dimercury diiodide in I4/mmm, tetragonal, at 1 GPa / GW (G0W0@r2SCAN) / computed band gap 2.49 eV [observed: HgI (I4/mmm): band gap 2.37 eV (at 300 K, by optical absorption, on a single crystal)]